Computed values

[r2SCAN] PuRh3 [Pm-3m], +2.4% biaxial strain in the (111) plane: computed band gap = 0.0 eV [measured: unstrained PuRh3 (AuCu3 type, Pm-3m): band gap 0 eV (metallic, no gap)]
[HISS] Pt4Rh2NiAl7 [C2/m, #12]: computed band gap = 0.0 eV
[BEEF-vdW] In3GaAsSb3 [R3m, #160], +1.6% (10-10) biaxial strain, out-of-plane dimension fixed: computed band gap = 0.0 eV
[r2SCAN] CdTiVO4 [Cm, #8]: computed band gap = 0.0 eV
[HSE06] Hf2NbSe3Te3 [P3m1, #156]: computed band gap = 0.0 eV
[HSE06] Ca4TiN4 [P-1, #2], under uniaxial strain of -1% in the [001] direction: computed band gap = 2.5 eV
[HSE12] Ti5Al2C3 MAX phase, (11-20) biaxial strain, ε = -2%: computed band gap = 0.0 eV
[HSE06+D3] C6H16O4P2 [P-1, #2], at 8 GPa: computed band gap = 4.3 eV
[GW (G0W0 from PBE)] Ba2BiTaO6 [R-3, #148]: computed band gap = 3.4 eV [measured: Ba2BiTaO6 (R-3): band gap 3.2 eV (film, 40 nm, optical absorption)]
[rVV10] C4H9NO2Se [P-1, #2], at 6 GPa (remark: doubtful: the cell isn't fully relaxed): computed band gap = 3.2 eV
[HSE06] MnAu2Sn [Fm-3m, #225]: computed band gap = 0.0 eV
[HSE06] SrLa2HfO6 [R-3, #148]: computed band gap = 5.5 eV